Crystal & Space group & Theory & Volume [Å³ per atom] & lab value \\
\hline
tetragonal Ge2 Ir1 La1 Mg1 & I-4m2, #119 & DFT (PBEsol) & 19.2 & - \\
monoclinic Hf1 S4 Sn1 & C2/c, #15 & r²SCAN+D3(BJ) & 23.0 & - \\
trigonal Cd1 I2 & P-3m1, #164 & HSE06+D3 & 37.2 & Cd1 I2 (P3m1): volume 35.47 Å³/atom (diffraction) \\
trigonal Cs1 F6 Hg1 Li1 & P312, #149 & r2SCAN meta-GGA & 18.6 & - \\